DFT results

[LDA] Sn₂Pb₃Si₃ [Amm2]: V/N = 28.8 Å^3/atom
[r2SCAN] CuIn₂ [Fm3̄m]: V/N = 20.8 Å^3/atom
[PBEsol+D3(BJ)] Mg₂Hg₃Se₃Te₂ [R3m], +3% biaxial strain in the (0001) plane: V/N = 30.3 Å^3/atom
[PET-OMat-S (machine-learned potential)] YCuSi [P4/nmm]: V/N = 18.4 Å^3/atom; vs experiment: YCuSi (P63/mmc): volume 18.49 Å³/atom (diffraction)
[PBEsol] MgCd₃Se₂Te₂ [Cmm2]: V/N = 30.7 Å^3/atom
[optB88-vdW] Zr₆PtSi₂ [P6̄2m]: V/N = 20.0 Å^3/atom
[r2SCAN] CsNaHgO₂ [I4mm]: V/N = 24.4 Å^3/atom
[mBEEF] Pb₃GeS₃Se [Pmmm]: V/N = 25.9 Å^3/atom
[LDA] Ta₂Al [P6̄2m]: V/N = 16.7 Å^3/atom
[r2SCAN] V₃Cu₂ [I4/mmm], at 4 GPa: V/N = 12.3 Å^3/atom
[r2SCAN+rVV10] Sn4Se5Te3 [P3m1]: V/N = 27.1 Å^3/atom
[SCAN+rVV10] MgTiIrTl [F4̄3m]: V/N = 16.4 Å^3/atom
[PBEsol] LiCo₂GaO₄ [I4̄2m] (remark: not the ground state): V/N = 11.0 Å^3/atom
[PBEsol] TaAlW6 [P4/mmm]: V/N = 15.8 Å^3/atom
[AM05] RbKPdCl₄ [Pmmm]: V/N = 31.4 Å^3/atom
[HSE06] Nb4ZnAlN2 [P-6m2]: V/N = 14.0 Å^3/atom